DFT results

Compound & Symmetry & System & Theory & Remark & Result & lab value \\
\hline
BAlN$_{2}$ & P3m1 & - & GW (G₀W₀@PBE) & - & calculated lowest direct bandgap 6.934 eV & - \\
SrGeMoO$_{6}$ & P312 & -2.25% biaxial strain in the (11-20) plane, other dimensions held & DFT (PBE) & - & m$_{e}$* 0.82 mₑ & - \\
WVO$_{5}$ & I4mm & on the lattice of HfWO5 & DFT (PBE) & - & average nearest-neighbor distance 1.911 Å; ⟨d⟩ from the V site to its 5 NNs 1.972 Å & - \\
SnLi$_{2}$Br$_{4}$Cl$_{2}$ & I4/mmm & - & HSE06 hybrid DFT & - & calculated lowest direct bandgap 2.602 eV & - \\
NiSi & Pmmn & +1.5% biaxial strain in the (001) plane & PET-OMat-S (machine-learned potential) & - & cell volume per atom 12 Å³/atom & unstrained NiSi (Pnma): volume = 12.10 Å³/atom (diffraction) \\
NbZrHfN$_{3}$ & P3m1 & +3.6% biaxial strain in the (10-10) plane & PET-MAD-S 1.6 (machine-learned potential) & - & cell volume per atom 12 Å³/atom & - \\
Fe3NiC & Pm-3m & - & DFT-LDA & - & E$_{form}$ 0.1 eV per atom & - \\
zinc-blende TaC & - & - & DFT (PBEsol) & - & density of states within about 0.2 eV of the Fermi energy 0.362 states/eV per atom; average v$_{F}$ 6.925 10⁵ m/s & - \\
ordered W$_{1.5}$Mo$_{0.5}$IrCu & Pm & +3% biaxial strain in the (010) plane, other dimensions held & DFT (PBEsol) & - & density of states within about 0.2 eV of the Fermi energy 0.764 states/eV per atom; strain energy per atom 49.29 meV per atom; direction-averaged in-plane stress σ$_{ip}$ (positive for tension) 17.26 GPa & - \\
Fe$_{2}$Cr$_{2}$C & P4/mmm & +2% uniaxial strain along [001], other dimensions held & DFT-LDA & doubtful: the average over energy may be far from the value at the Fermi level itself, and can even change the other way & density of states within about 0.2 eV of the Fermi energy 0.908 states/eV per atom & - \\
Fe$_{4}$Mn$_{3}$NaO$_{12}$ & Im$\bar{3}$ & - & r2SCAN meta-GGA & - & calculated k-mesh bandgap (can be wider than the actual bandgap, values under 0.1 eV given as 0) 0.00 eV & - \\
SnCuAg$_{2}$ & P2$_{1}$/m & +1.2% biaxial strain in the (001) plane & PET-OMat-S (machine-learned potential) & - & strain energy per atom 0.788 meV per atom; direction-averaged in-plane stress σ$_{ip}$ (positive for tension) 0.586 GPa & - \\
SnZnTe2 & R-3m & at 4 GPa & DFT (PBEsol) & - & a 4.096 Å; cell parameter along the c axis 20.37 Å; D$_{calc}$ 7.391 g/cm³; average nearest-neighbor distance 2.860 Å; smallest first-neighbour distance of tellurium 2.805 Å; longest Te–X distance (X = first-shell neighbor) 3.026 Å & - \\
ordered Sc$_{0.6}$In$_{0.2}$Ga$_{0.2}$N & Cm & -1.2% biaxial strain in the (001) plane & DFT (PBEsol) & - & longest Sc–X distance (X = first-shell neighbor) 2.282 Å; strain component in the direction normal to (001) 1.022 % & - \\
CaFBr & P4/nmm & on the lattice of CaFCl & GW (G₀W₀@PBE) & - & calculated band-gap energy 7.5 eV & - \\
alabandite (MnS) & - & - & DFT (PBE) & not the ground state; doubtful & cell volume per atom 17 Å³/atom & volume = 17.82 Å³/atom (diffraction) \\
Mn$_{2}$BaF$_{7}$ & C2/c & - & PBE+U & - & E$_{form}$ -3.3 eV per atom & - \\
Sc4GaN5 & R-3m & - & SCAN & - & calculated lowest direct bandgap 1.764 eV & - \\
Li4NH & I41/a & +2% biaxial strain in the (100) plane, other dimensions held & MACE-MPA-0 (machine-learned potential) & - & strain energy per atom 2.690 meV per atom; direction-averaged in-plane stress σ$_{ip}$ (positive for tension) 2.152 GPa & - \\
thortveitite-type Sc$_{2}$Si$_{2}$O$_{7}$ & - & +2% biaxial strain in the (001) plane & DFT (PBEsol) & - & cell volume per atom 12 Å³/atom & unstrained Sc2Si2O7 (C2/m): volume = 11.47 Å³/atom (diffraction) \\
Mn$_{2}$La$_{2}$O$_{7}$ & Fd$\bar{3}$m & - & DFT (PBEsol) & - & bulk modulus B 189 GPa & - \\
VFeO$_{3}$F & Cmc2$_{1}$ & - & PBE+U & - & maximum local spin moment 4.270 Bohr magnetons & - \\
rhombohedral AgBiSe2 & R-3m & -2.4% biaxial strain in the (11-20) plane & DFT (PBE) & - & cell volume per atom 25 Å³/atom & unstrained AgBiSe2 (R-3m): volume = 24.77 Å³/atom (diffraction) \\
ZnRhNiSi & F$\bar{4}$3m & at 6 GPa & SCAN & - & electronic DOS g(E$_{F}$) 0.468 states/eV per atom; average v$_{F}$ 6.949 10⁵ m/s & - \\